First-principles data

GGA-PBEsol run on AgInGeSe₄ (space group I4̄, no. 82), uniaxial [001] strain of +1.5%, laterally clamped finished: energy relative to the unstrained cell = 0.839 meV/atom, uniaxial stress, positive in tension = 0.698 GPa
r²SCAN run on AuInTe₂ (space group P1, no. 1), +1.6% (001) biaxial strain finished: lowest optical phonon at the zone centre (negative if imaginary) = 21.17 cm⁻¹
GGA-PBEsol run on GaB2P2Sb (space group P3m1) finished: volume = 16.4 Å³ per atom
r²SCAN run on Zn₅S₂SeTe₂ (space group Cm, no. 8), +2% equibiaxial strain in (001), other strain components zero finished: energy relative to the unstrained cell = 8.066 meV/atom, mean in-plane stress, positive in tension = 2.623 GPa
DD-r2SCANH run on Ga₂Al₃P₅ (space group Imm2, no. 44), lattice parameters set to Ga₂Al₃As₅ values finished: calculated smallest direct gap = 2.618 eV
GGA-PBEsol run on orthorhombic VIr (remark: without LO-TO splitting) finished: top optical phonon = 335 cm⁻¹
AM05 run on Li3Pb (space group Fm-3m), at 3 GPa finished: volume = 16.9 Å³ per atom [measured: Li3Pb (Fm-3m) at ambient pressure: volume 18.69 Å³/atom (diffraction)]
r²SCAN run on Ca₄TeSe₃ (space group R3̄m, no. 166), lattice parameters set to Sr₄TeSe₃ values finished: calculated smallest direct gap = 2.636 eV